Simulation summary

When GeSe<sub>6</sub>Si<sub>2</sub> [C2/c] is calculated with phonons at Γ and the response to a field (r²SCAN+rVV10), the static permittivity, as AMSET was given it is 9.3 and the polar phonon's effective energy is 28 meV. When LiSmSn [P6<sub>3</sub>mc] is calculated with r2SCAN, the density is 6.27 g/cm³, the energy above competing phases is -72 meV/atom and the states at Fermi level is 0.17 per eV per atom. When CuInS<sub>4</sub>Si [I-4] is calculated with r2SCAN, the lattice thermal conductivity in its best direction at 300 K by the Boltzmann equation in r2SCAN is 9.65 W/(m K). When C<sub>2</sub>TiV [R-3m] is calculated with linear response in r²SCAN, the electron-phonon coupling λ is 0.57. We ran r2SCAN on CdCsErTe<sub>3</sub> [Cmcm] (temperature: 300) and found that its lattice thermal conductivity in its best direction at 300 K by the Boltzmann equation in r2SCAN is 1.31 W/(m K), its mean lattice thermal conductivity with one isotope of each element at 300 K by the Boltzmann equation in r2SCAN is 0.82 W/(m K), its share of the heat-carrying phonons' scattering that is by four-phonon collisions at 300 K by the Boltzmann equation in r2SCAN is 16.7 %, its free path beyond which half of the heat is carried at 300 K by the Boltzmann equation in r2SCAN is 11.9 nm, its lattice thermal conductivity along a at 300 K by the Boltzmann equation in r2SCAN is 1.31 W/(m K) and its lattice thermal conductivity along b at 300 K by the Boltzmann equation in r2SCAN is 0.32 W/(m K). We ran r2SCAN on CoSiW [Pnma] and found that its volume is 12.4 Å³ per atom. We ran r2SCAN on Fe8Ga [R-3] and found that its largest atomic moment is 2.78 μB, its magnetisation is 2.22 T, its size of the spin polarisation at Fermi level is 34 % and its lead of parallel spins over the best other order is 263 meV per magnetic atom. We ran r2SCAN on B<sub>4</sub>Mn<sub>3</sub>Mo [Pmm2] and found that its volume is 9.0 Å³ per atom. We ran a fit to the RPA's screening (on r²SCAN's bands) on Li<sub>2</sub>C<sub>6</sub>N<sub>9</sub>H<sub>2</sub>Cl [P1] and found that its inverse range of the screening is 1.30 Å⁻¹. We ran r²SCAN with the gap of HSE06, with independent particles on La<sub>3</sub>NbO<sub>7</sub> [Cmcm] and found that its highest principal long-wave refractive index is 2.10 and its energy of the single oscillator that stands for its dispersion is 8.7 eV. We ran phonons alone in r²SCAN, at 300 K on Ba<sub>3</sub>ClO<sub>2</sub> [P-3m1] and found that its mean free path of electrons at 300 K in r2SCAN is 4.9 nm. When Mn2As (P4/nmm) is measured, the ordered moment is 3.5 μB (for Mn, neutron powder diffraction). We ran r2SCAN on dimanganese arsenide [P4/nmm] (remark: the magnetic order is undecided) and found that its largest atomic moment is 3.99 μB, its magnetisation is 0.00 T, its size of the spin polarisation at Fermi level is 0.00 % and its lead of parallel spins over the best other order is -121 meV per magnetic atom. When AlNOZn [Pmc2<sub>1</sub>] is calculated with Boltzmann equation in r²SCAN, the share of the lattice thermal conductivity that is tunnelling between modes at 300 K by the Boltzmann equation in r2SCAN is 0.66 %, the ratio of the best direction's lattice thermal conductivity to the worst's at 300 K by the Boltzmann equation in r2SCAN is 1.31, the lattice thermal conductivity in its worst direction at 300 K by the Boltzmann equation in r2SCAN is 22.18 W/(m K), the mean width of the phonons, as a share of their frequency, at 300 K by the Boltzmann equation in r2SCAN is 1.04 % and the mean lattice thermal conductivity in r2SCAN at 300 K is 25.8 W/(m K). When SnTe<sub>4</sub>Y<sub>2</sub> [C2/m] is calculated with Boltzmann equation in r²SCAN+rVV10, the share of the lattice thermal conductivity that is tunnelling between modes at 300 K by the Boltzmann equation in r2SCAN is 10.21 %, the ratio of the lattice thermal conductivity in r2SCAN with dispersion forces at 300 K in the best direction to that in the worst is 1.57, the lattice thermal conductivity in r2SCAN with dispersion forces at 300 K in the worst direction is 0.93 W/(m K), the mean width of the phonons, as a share of their frequency, in r2SCAN with dispersion forces at 300 K is 3.1 % and the mean lattice thermal conductivity at 300 K by the Boltzmann equation in r2SCAN is 1.15 W/(m K). We ran Boltzmann equation in r²SCAN+rVV10, with Si's mass set to 72.6 on CrSiS3 [R-3] (temperature: 300, mass of: Si, mass: 72.6) and found that its mean width of the phonons, as a share of their frequency, at 300 K by the Boltzmann equation in r2SCAN, with one element's mass changed is 0.50 %, its share of the lattice thermal conductivity that is tunnelling between modes at 300 K by the Boltzmann equation in r2SCAN, with one element's mass changed is 0.00 %, its share of the heat-carrying phonons' scattering that is by four-phonon collisions at 300 K by the Boltzmann equation in r2SCAN, with one element's mass changed is 3.0 % and its free path beyond which half of the heat is carried at 300 K by the Boltzmann equation in r2SCAN, with one element's mass changed is 159.4 nm. When Ba<sub>3</sub>Mo<sub>2</sub>O<sub>9</sub> [R-3c] is calculated with DD-r²SCANH with spin-orbit coupling, the calculated band gap is 5.17 eV. We ran r2SCAN on CSc<sub>3</sub>Sn(310) surface [Pm-3m] and found that its surface energy is 1.70 J/m². When O<sub>3</sub>RhSr<sub>2</sub> [Immm] (gap: own) is calculated with r²SCAN, with independent particles, the thickness for an optical density of 3 at 193 nm is 76 nm, the film's refractive index n at 193 nm is 2.19 and the film's extinction coefficient k at 193 nm is 1.38. When AlBN<sub>2</sub>Ti<sub>4</sub> [P6<sub>3</sub>/mmc] is calculated with r2SCAN, the density is 4.51 g/cm³, the energy above competing phases is 123 meV/atom, the cohesive energy is 6.01 eV/atom and the states at Fermi level is 0.36 per eV per atom. When calcium scandate [Pnma] is calculated with Boltzmann equation in r²SCAN, the share of the lattice thermal conductivity that is tunnelling between modes at 300 K by the Boltzmann equation in r2SCAN is 9.64 %, the ratio of the best direction's lattice thermal conductivity to the worst's at 300 K by the Boltzmann equation in r2SCAN is 2.40, the lattice thermal conductivity in its worst direction at 300 K by the Boltzmann equation in r2SCAN is 4.78 W/(m K), the mean width of the phonons, as a share of their frequency, at 300 K by the Boltzmann equation in r2SCAN is 1.83 % and the mean lattice thermal conductivity in r2SCAN at 300 K is 7.04 W/(m K). We ran r²SCAN+rVV10 on magnesium diboride [I4<sub>1</sub>/amd] and found that its magnetic moment is 0.00 μB per atom. We ran DD-r²SCANH with spin-orbit coupling on ordered Ba0.5Ca0.5ZrO3 [Imm2] and found that its excess of the least direct gap over the band gap by DD-r2SCANH is 0.04 eV. We ran r2SCAN on IrLi<sub>4</sub>O<sub>4</sub> [I4/m] and found that its calculated least direct gap is 1.26 eV. We ran r2SCAN on Hg<sub>2</sub>LiTh [Fm-3m] and found that its magnetic moment is 0.00 μB per atom. We ran PBEsol on L12 Fe<sub>3</sub>Ge and found that its mean spin polarisation of a current that phonons alone scatter is 37 %, its largest spin polarisation along any direction of a current that phonons alone scatter is 37 %, its size of the mean spin polarisation of a current that phonons alone scatter is 37 % and its phonon-limited resistivity at 300 K along the best direction is 23.71 μΩ cm. When Hf2NbAl [Cmcm] is calculated with the bands' velocities (r²SCAN, with PBEsol's spin-orbit correction), the plasma energy in r2SCAN, with any correction for spin-orbit coupling is 2.67 eV. We ran r²SCAN+U on F<sub>8</sub>Li<sub>2</sub>Ni<sub>3</sub> [P4<sub>3</sub>32] (remark: the magnetic order is undecided) and found that its magnetic moment is 0.46 μB per atom. When FeIr [R-3m] is calculated with r2SCAN, the formation energy is -0.12 eV per atom. When Sc4MgZn5 [P4/mmm] is calculated with r2SCAN, the formation energy is -0.35 eV per atom. When O<sub>6</sub>SbScZn<sub>2</sub> [R3] (temperature: 300, mass of: Zn, mass: 24.3) is calculated with Boltzmann equation in PET-MAD, on a structure that the potential relaxed and DFT didn't, with Zn's mass set to 24.3, the mean lattice thermal conductivity at 300 K by the Boltzmann equation in a learned potential, with one element's mass changed is 5.77 W/(m K), the lattice thermal conductivity in its best direction at 300 K by the Boltzmann equation in a learned potential, with one element's mass changed is 5.82 W/(m K), the lattice thermal conductivity in its worst direction at 300 K by the Boltzmann equation in a learned potential, with one element's mass changed is 5.68 W/(m K), the ratio of the best direction's lattice thermal conductivity to the worst's at 300 K by the Boltzmann equation in a learned potential, with one element's mass changed is 1.02, the mean lattice thermal conductivity with one isotope of each element at 300 K by the Boltzmann equation in a learned potential, with one element's mass changed is 5.79 W/(m K) and the mean width of the phonons, as a share of their frequency, at 300 K by the Boltzmann equation in a learned potential, with one element's mass changed is 2.34 %. When Gd2SnI2 [R-3m] (temperature: 300, mass of: Sn, mass: 12.0) is calculated with Boltzmann equation in r²SCAN+rVV10, with Sn's mass set to 12 (remark: without scattering by spins), the mean lattice thermal conductivity at 300 K by the Boltzmann equation in r2SCAN, with one element's mass changed is 3.72 W/(m K), the lattice thermal conductivity in its best direction at 300 K by the Boltzmann equation in r2SCAN, with one element's mass changed is 5.13 W/(m K), the lattice thermal conductivity in its worst direction at 300 K by the Boltzmann equation in r2SCAN, with one element's mass changed is 0.89 W/(m K), the ratio of the best direction's lattice thermal conductivity to the worst's at 300 K by the Boltzmann equation in r2SCAN, with one element's mass changed is 5.77, the mean lattice thermal conductivity with one isotope of each element at 300 K by the Boltzmann equation in r2SCAN, with one element's mass changed is 3.76 W/(m K) and the lattice thermal conductivity along a at 300 K by the Boltzmann equation in r2SCAN, with one element's mass changed is 5.13 W/(m K). We ran r2SCAN on the (100) surface of Sc3AsTe3 [P21/m] and found that its work function is 5.22 eV.